tetragonal ordered Rb0.5K0.5LiSe (space group No. 99) by r2SCAN+rVV10 → formation enthalpy -1.4 eV per atom
monoclinic ordered W0.2Mo0.8 (space group No. 12) by r2SCAN → DOS at the Fermi level 0.52 per eV per atom
orthorhombic rubidium silver cadmium chloride (Rb2AgCdCl5) (space group No. 36) by r2SCAN+rVV10 shifted to the HSE06 gap → threshold energy for direct absorption of 1 per micrometer 4.21 eV, calculated absorption onset energy minus bandgap 0.53 eV, threshold energy for direct absorption of 10 per micrometer 5.49 eV, direct optical absorption coefficient α at λ = 589 nm 0.00 per μm, ideal solar conversion efficiency of a 0.5 micron thick PV cell without phonon-assisted absorption 0.2 %
triclinic C20H10N4O2 (space group No. 2) by r2SCAN+rVV10 → average volume per atom 10 Å³ per atom; vs observed: volume = 10.30 Å³/atom (296 K, diffraction)
tetragonal yttrium rhodium indium germanide (Y2Rh5InGe2) (space group No. 127) by r2SCAN → volume-normalised absorption cross-section of a small spherical particle in water over 400–700 nm 18 μm²/μm³, volume-normalised absorption cross-section of a small spherical particle in water over 700–1350 nm 4.7 μm²/μm³
tetragonal Y2RuPd intermetallic (space group No. 123) by r2SCAN → dNN(Y–Ru) 2.94 Å, dNN(Y–Pd) 3.03 Å
C10H17NO6 (space group P21) by HSE06 → calculated smallest direct band-gap energy Eg,dir 6.34 eV, calculated SOC-corrected band gap 6.29 eV
orthorhombic In3Ga9Al2 intermetallic (space group No. 71) by r2SCAN → average volume per atom 20 Å³ per atom